PBEsol predicts that the lanthanum titanium germanide LaTiGe [P4/nmm] has a density of states within about 0.4 eV of the Fermi level of 1.235 states/eV per atom, a spin polarisation near the Fermi level of -1.37 % and a largest spin moment on one atom of 0.113 μB. r2SCAN gives Cr4AlGa [P4/mmm] (1 + 1 superlattice) (remark: doubtful) a density of 6.280 g/cm³, a mean distance to the nearest neighbour of 2.560 Å, a lattice constant a of 3.022 Å, a lattice constant c of 8.824 Å, a mean distance from Al to its 14 nearest neighbours of 2.779 Å and a mean distance from Ga to its 14 nearest neighbours of 2.776 Å. LDA predicts that Ba2Sr2SeSTe2 [Pmm2] (1 + 1 superlattice) has a mean electron mass of 0.35 electron masses. MS2 predicts that the titanium selenide TiSe [P-6m2] has a density of states within about 0.4 eV of the Fermi level of 0.304 states/eV per atom. HISS+SOC predicts that an ultrathin sheet of Co2AsTe2 (bilayer, 180° twist, Te on top of Te) (remark: doubtful) has a work function of 5.27 eV. WC predicts that the Ag-Bi compound AgBi [Pmma] has a density of states within about 0.4 eV of the Fermi level of 0.420 states/eV per atom. r2SCAN predicts that D03 W3Ta has a density of 18.65 g/cm³, a mean distance to the nearest neighbour of 2.767 Å, a lattice constant a of 6.390 Å and a mean distance from W to its 8 nearest neighbours of 2.767 Å. r2SCAN gives Cu2As2SeS [Pmc21] (1:1 superlattice) a density of states within about 0.4 eV of the Fermi level of 0.095 states/eV per atom. MN12-SX gives Hf4S2Se5Te [P3m1] a calculated band gap of 0.00 eV. PET-OMat-S (machine-learned potential) predicts that the V-Pt compound V5Pt [Cmmm] has a shear modulus (Hill average) of 75.81 GPa, a Young's modulus (Hill average) of 201.9 GPa, a highest zone-centre vibration of the computed cell of 304.3 cm⁻¹, a Poisson's ratio (Hill average) of 0.332, a longitudinal speed of sound in a polycrystal of 5.751 km/s and a transverse speed of sound in a polycrystal of 2.885 km/s. LDA predicts that the barium lithium copper arsenide Ba2LiCuAs2 [C2/m] (1:1 superlattice) has a mean electron mass of 0.22 electron masses. LAK predicts that LaCePt8 [P4/mmm] (1 + 1 superlattice) has a volume of 19.9 Å³ per atom. HSE06+D3 gives an ultrathin sheet of scandium selenide Sc2Se3 (parallel bilayer, Se-on-Sc stacking) a lattice constant a of 3.859 Å, a mean distance to the nearest neighbour of 2.647 Å, a height between the outermost atoms of 15.91 Å and a spacing of the two layers' centres of 9.684 Å. vdW-DF-cx gives GaNi4FeMnSi [P4/mmm] (1:1 superlattice) (remark: doubtful: it includes the strain energy of another functional's geometry) an energy of formation of -0.31 eV per atom. WC gives the Ag-Cu-Ni compound Ag2CuNi [Cmmm] (1:1 superlattice) a volume of 13.9 Å³ per atom. r2SCAN gives Zr4SiGe [P4/mbm] (2:2 superlattice) a density of 6.533 g/cm³, a mean distance to the nearest neighbour of 2.773 Å, a lattice constant a of 6.654 Å, a lattice constant c of 10.69 Å, a mean distance from Si to its 10 nearest neighbours of 2.797 Å and a mean distance from Ge to its 10 nearest neighbours of 2.824 Å. LDA predicts that ScCo2Ga2 [I4/mmm] (remark: doubtful: it includes the strain energy of another functional's geometry) has an energy of formation of -0.36 eV per atom. r2SCAN+D3(BJ) gives the indium bismuth arsenide In2BiAs [P-4m2] a volume of 32.6 Å³ per atom. PET-OMat-S (machine-learned potential) gives the Co-Cu-Ni-Ag compound Co2Cu2NiAg [Cm] (2:2 superlattice) an energy of formation of 0.18 eV per atom. PET-OMat-S (machine-learned potential) predicts that LaCoIn2Bi [P4/mmm] has a bulk modulus of 57 GPa. r2SCAN gives Sn2In4AgLiSr2 [Aem2] (2:2 superlattice) a mean distance from Li to its 5 nearest neighbours of 2.775 Å. PET-OMat-S (machine-learned potential) gives CaUSi4 [I-4m2] (1 + 1 superlattice) an elastic Debye temperature of 337.1 K. r2SCAN gives InVO4 [Cmcm] a lattice constant a of 5.756 Å, a lattice constant b of 8.519 Å, a lattice constant c of 6.661 Å, a density of 4.672 g/cm³, a mean distance to the nearest neighbour of 1.781 Å and a mean distance from V to its 4 nearest neighbours of 1.721 Å. When it is measured, a = 5.733, b = 8.501, c = 6.559 Å (powder XRD, on the paper's own axes). When InVO4 (phase not stated) is measured, the density is 4.61 g/cm³ (crystalline phase). PBEsol predicts that cubic NbC has an energy of formation of -0.64 eV per atom. When NbC (Fm-3m) is measured, the formation enthalpy is -33 kcal/mol (NaCl type, 298 K). PET-MAD-S 1.6 (machine-learned potential) predicts that Rh3Ir [I4/mmm] has an energy of formation of -0.01 eV per atom. HSE06 predicts that the scandium tantalum niobium nitride Sc2TaNbN4 [R3m] (2:2 superlattice) has a calculated band gap of 0.41 eV. HSE06+D3(BJ) predicts that the tantalum niobium sulfide TaNbS4 [P3m1] (4:4 superlattice) has a calculated band gap of 0.00 eV. PBEsol predicts that the Y-Al-Sn compound Y2AlSn2 [Immm] has a density of states within about 0.4 eV of the Fermi level of 0.534 states/eV per atom. HSE06 gives Al2PtPdLaAg [P2/m] (1:1 superlattice) an energy of formation of -0.90 eV per atom. r2SCAN gives orthorhombic NbKO3 an energy of formation of -2.83 eV per atom. Experimentally, NbKO3 (Amm2) has a formation enthalpy of -1336 kJ/mol (orthorhombic perovskite, powder, 298 K, oxide melt solution calorimetry with thermochemical cycle). vdW-DF2 predicts that Ca2Al2Ga2SnGe [Cmmm] (1 + 1 superlattice) has a density of states within about 0.4 eV of the Fermi level of 0.511 states/eV per atom. optB88-vdW gives NbSeS [C2/m] a density of states within about 0.4 eV of the Fermi level of 0.549 states/eV per atom.